r2SCAN predicts that NaGaTe2 (sodium gallium telluride) (I-42d, no. 122) has a shear modulus of 7.2 GPa and a Young's modulus of 19.5 GPa.
r2SCAN+rVV10 gives TaNb4Sb4 (I4/m) a ratio of the second-greatest to the greatest of the three principal plasma energies of 0.82, a share of sunlight that a flat surface absorbs of 47 %, a transmittance of daylight through a film 10 nm thick of 25 %, a plasmonic quality −ε1/ε2 at 633 nm of 0.00, a reflectance at 633 nm of 51 % and a contrast of the reflectance between polarisations at 633 nm of 1 points.
r2SCAN+rVV10 predicts that Pb2B2O5 (P1) has an energy of formation of -2.08 eV per atom.
OFR2 predicts that the Nb-Ni-Cu compound NbNi5Cu2 (I4/mmm, no. 139) has a calculated band gap of 0.00 eV.
r2SCAN, with independent particles predicts that Sc4CoZn3 (P4/mmm) has a film's extinction coefficient k at 193 nm of 2.31 and a film's refractive index n at 193 nm of 1.42.
r2SCAN predicts that the La-Fe-Co compound La2Fe2Co15 (R-3m, no. 166) has a density of 8.37 g/cm³, an energy above competing phases of 54 meV/atom, a cohesive energy of 4.65 eV/atom and a states at Fermi level of 0.73 per eV per atom.
r2SCAN predicts that SrCu5P3 (strontium copper phosphide) (Cmcm, no. 63) has a volume of 15.1 Å³ per atom.
r2SCAN+rVV10 predicts that BaSrCaWO6(010) (Cm, no. 8) has a surface energy of 1.32 J/m².
r2SCAN predicts that TiAs (P63/mmc) has a bulk modulus of 127 GPa.
r2SCAN+rVV10 predicts that ZnInAsTe (R3m, no. 160) has an energy of formation of -0.44 eV per atom.
r2SCAN+rVV10 gives the (111) surface of Cs2N2Cl (C2/m) a surface energy of 0.16 J/m².
ensemble Monte Carlo (on r2SCAN's valleys corrected by HSE06, with an input set by hand) gives CdZn3S4 (cadmium zinc sulfide) (P-43m, no. 215) (bands: hse06, direction: fastest, kelvin: 300, field: 100, length: 50, height: 0.54) (remark: with an input chosen by hand) a mean velocity of electrons over their first 50 nm at 100 kV/cm of 2.16 10⁷ cm/s and an electron mobility along the field by Monte Carlo of 490 cm²/(V s).
MPB, on r2SCAN with the gap of G0W0 from r2SCAN predicts that Y3SbO7 (Cmcm) (gap: G0W0) has a shortest wavelength at which a waveguide's dispersion is anomalous of 539 nm.
r2SCAN gives the (112) facet of Sc-Ni-Ga compound Sc2NiGa8 (P4/mmm, no. 123) (spin-paired calculation) a surface energy of 1.07 J/m².
r2SCAN gives the Co-Ni-Al compound Co5Ni3Al18 (Cm, no. 8) a shear modulus of 98 GPa and a Young's modulus of 238 GPa.
r2SCAN+rVV10 gives Mg3Nb2O8 (magnesium niobium oxide) (C2/m, no. 12) a net moment of 0.00 μB per atom.
r2SCAN gives CsGdBeTe3 (cesium gadolinium beryllium telluride) (Cmcm, no. 63) a net moment of 0.00 μB per atom.
r2SCAN+rVV10 gives CsBeF3 (cesium beryllium fluoride) (Pnma, no. 62) a volume of 17.6 Å³ per atom. When it is measured, the volume is 18.54 Å³/atom (diffraction).
HSE06 predicts that AgZn2AlSe4 (silver zinc aluminum selenide) (I-4, no. 82) has a calculated least direct gap of 2.05 eV, a calculated band gap with spin-orbit coupling of 1.95 eV, a density of 5.04 g/cm³ and an energy above competing phases of 20 meV/atom.
r2SCAN gives SrZn2O3 (strontium zinc oxide) (P2_12_12_1, no. 19) a net moment of 0.00 μB per atom.
r2SCAN, from the optical spectrum predicts that Hf2CS MAX phase (P6_3/mmc, no. 194) has a plasma energy of the free electrons of 3.43 eV.
r2SCAN gives β-tungsten monoboride(130) (Cmcm, no. 63) a work function of 4.81 eV.
Eliashberg theory (on r2SCAN's linear response, with PBEsol's spin-orbit correction) gives tungsten aluminum boride MAB phase a Sommerfeld coefficient γ in r2SCAN, with any correction for spin-orbit coupling of 1.58 mJ/(mol K²), a superconducting temperature by anisotropic Eliashberg theory in r2SCAN, with any correction for spin-orbit coupling of 0.0 K, an electron-phonon coupling λ in r2SCAN, with any correction for spin-orbit coupling of 0.24, a superconducting temperature by isotropic Eliashberg theory in r2SCAN, with any correction for spin-orbit coupling of 0.0 K, a product of λ and the phonons' mean square energy of 336.1 meV² and a logarithmic mean energy of the phonons that couple in r2SCAN, with any correction for spin-orbit coupling of 24.3 meV.
r2SCAN+U gives NaCu5O2(SeO3)2Cl3 (Pnma, no. 62) a volume of 15.8 Å³ per atom.
r2SCAN predicts that the Ac-Zn compound Ac3Zn8 (Immm, no. 71) has a volume of 23.4 Å³ per atom.
PBEsol predicts that LiVAs (lithium vanadium arsenide) (P4/nmm, no. 129) has an energy of formation of -0.58 eV per atom.
r2SCAN predicts that the (104) facet of ErNi2Ge2 (erbium nickel germanide) (I4/mmm, no. 139) (spin-paired calculation) has a surface energy of 1.33 J/m².
r2SCAN+rVV10 predicts that Sn4SeS3(001) (P-1, no. 2) has an ionization potential of 4.61 eV.
r2SCAN+rVV10 predicts that the (20-25) facet of HoRh3Ge7 (holmium rhodium germanide) (R-3c, no. 167) has a surface energy of 1.52 J/m².
r2SCAN gives Zn2Sn2AsP3 (C2, no. 5) a lattice thermal conductivity along a at 300 K by the Boltzmann equation in r2SCAN of 26.08 W/(m K), a lattice thermal conductivity along b at 300 K by the Boltzmann equation in r2SCAN of 24.44 W/(m K), a lattice thermal conductivity along c at 300 K by the Boltzmann equation in r2SCAN of 25.60 W/(m K), a free path beyond which half of the heat is carried at 300 K by the Boltzmann equation in r2SCAN of 502.6 nm, a mean lattice thermal conductivity with one isotope of each element at 300 K by the Boltzmann equation in r2SCAN of 27.13 W/(m K) and a share of the heat-carrying phonons' scattering that is by four-phonon collisions at 300 K by the Boltzmann equation in r2SCAN of 10.0 %. Measurements on ZnSnP1.5As0.5 (alloy, I-42d) find a thermal conductivity of 2.2 W/(m K) (300 K, flash thermal diffusivity).
r2SCAN predicts that the (100) surface of Y2SiSe (I41/amd) has a work function of 3.76 eV.
r2SCAN gives the (0001) facet of Sr3CdO4 (strontium cadmium oxide) (R-3c, no. 167) a surface energy of 0.50 J/m².